| Compound | Symmetry | Case | lab value | Theory | Remark | Result |
|---|---|---|---|---|---|---|
| Li2PbGeS4 | I-42m | - | - | rev-vdW-DF2 | - | formation energy -0.88 eV/atom |
| tetragonal AgGaS<sub>2</sub> | - | - | electronic permittivity = 5.7 (optical reflectivity) | r2SCAN+D3 | - | high-frequency dielectric constant 6.26 |
| Na3As-type Na<sub>3</sub>Sb | - | - | a = 5.366 Å (Na3As type) | r2SCAN | - | lattice constant a 5.340 Å; unit cell dimension c 9.494 Å |
| HgCdSBr | #65 | - | HgCdSBr (orthorhombic): band gap = 2.41 eV | PBE+D3 | - | calculated E<sub>g</sub> 0.00 eV |
| cubic perovskite CsCaCl<sub>3</sub> | #221 | - | - | r2SCAN | - | cell volume per atom 31.8 Å^3/atom |
| Ba2GdInSe5 | Cmc21 | - | - | PBE0 | - | μ<sub>spin</sub>(Gd) 7.00 μ_B |
| Cs<sub>2</sub>Cd<sub>3</sub>Te<sub>4</sub> | #72 | - | - | HSE06 | - | formation energy -0.86 eV/atom |
| Cr2(SO4)3 | R-3 | - | - | r2SCAN0 | - | μ<sub>spin</sub>(Cr) 2.46 μ_B |
| kyawthuite (BiSbO<sub>4</sub>) | - | - | volume = 12.86 Å³/atom (293 K, diffraction) | HSE06+D3 | - | cell volume per atom 12.6 Å^3/atom |
| HoB2 | P6/mmm | - | - | revPBE | - | formation energy -0.58 eV/atom |
| TlCl | #221 | r2SCAN+rVV10 optimized structure | refractive index = 2.247 (at 589 nm) | r2SCAN | of the electrons alone, at long wavelengths | optical refractive index 2.26; birefringence magnitude 0.000 |
| CsBa<sub>2</sub>SnS<sub>4</sub>Cl | #14 | r2SCAN+rVV10 optimized structure | - | PBE0 | - | calculated min. direct gap 4.48 eV |
| RbPb<sub>2</sub>Cl<sub>5</sub> | #14 | - | - | HSEsol | - | cell volume per atom 27.6 Å^3/atom |
| Pb<sub>3</sub>O<sub>4</sub> | #135 | - | volume = 18.20 Å³/atom (293 K, diffraction) | B3LYP | - | cell volume per atom 19.9 Å^3/atom |
| CuCd(SeO<sub>3</sub>)<sub>2</sub> | #14 | single point on the r2SCAN geometry | - | HISS | - | calculated E<sub>g</sub> 4.95 eV |
| 3C-SiC | F-43m | - | zone-centre TO phonon = 795 cm⁻¹ (cubic, CVD material with residual strain, Raman spectroscopy) | HSE06 | - | TO phonon frequency at Γ 810 1/cm |
| CaMg<sub>2</sub>Bi<sub>2</sub> | #164 | r2SCAN+rVV10 optimized structure | - | G0W0 and the Wannier-Mott model, for the lowest exciton, which may be dark or indirect | with the binding by the Wannier–Mott model | calculated E<sub>g</sub>,opt 1.47 eV |
| HfAu<sub>2</sub> | #139 | - | - | PBE+D3 | - | cell volume per atom 18.1 Å^3/atom |
| B2 ScCu | #221 | - | a = 3.257 Å (experimental lattice constant quoted from earlier work) | r2SCAN | - | lattice constant a 3.237 Å |
| skutterudite RhSb<sub>3</sub> | - | - | volume = 24.59 Å³/atom (diffraction) | r2SCAN+D3 | - | cell volume per atom 24.8 Å^3/atom |
| CoB | #62 | - | band gap = 0 eV (a metal, no gap) | HSE06+D3 | - | calculated E<sub>g</sub> 0.07 eV |
| α-quartz-type GaAsO4 | P3121 | - | - | LDA | - | bulk modulus B 38 GPa |
| LiNiPO4 | Pnma | - | - | HSE06+D3 | D3 may have made this false | highest phonon frequency as q → 0 including the nonanalytic term 1210 1/cm |
| GaCl<sub>3</sub> | #12 | - | volume = 29.31 Å³/atom (diffraction) | r2SCAN | - | cell volume per atom 32.0 Å^3/atom |
| DyFeO3 | Pnma | - | - | revPBE | - | high-frequency dielectric constant 10.3 |
| Eu<sub>9</sub>MgB<sub>20</sub>O<sub>41</sub>S<sub>2</sub> | #176 | - | - | PBE+D3 | - | formation energy -2.69 eV/atom |
| rock-salt LaN | Fm-3m | - | - | rVV10 | - | calculated E<sub>g</sub> 0.00 eV |
| Ni<sub>2</sub>VGa | #225 | - | - | OFR2 | - | formation energy -0.30 eV/atom |
| rock-salt PbTe | Fm-3m | - | shear modulus = 22 GPa (cubic, polycrystal, 293 K), Young's modulus = 56 GPa (cubic, polycrystal, 293 K, isotropic average from single-crystal data), Poisson's ratio = 0.26, C11 = 107.95 GPa (single crystal, 303.2 K), C12 = 7.7 GPa (single crystal, 298 K, adiabatic) | PBEsol | - | G<sub>iso</sub> 27.3 GPa; effective isotropic Young modulus Y 68.1 GPa; isotropic Poisson ratio ν 0.248; c<sub>11</sub> 126 GPa; c<sub>12</sub> 4.4 GPa; c<sub>13</sub> 4.4 GPa |
| TbScO3 | Pnma | - | a = 5.729, b = 7.917, c = 5.465 Å (diffraction, on the paper's own axes) | PBE0 | - | lattice constant a 5.712 Å; b lattice parameter 7.916 Å; unit cell dimension c 5.434 Å |
| KAg<sub>2</sub>SbS<sub>3</sub> | #2 | - | - | HSE06, corrected for spin-orbit coupling | - | calculated min. direct gap 2.67 eV |
| alpha-Mn<sub>2</sub>SiO<sub>4</sub> | - | - | volume = 11.62 Å³/atom (diffraction) | PBE | - | cell volume per atom 11.8 Å^3/atom |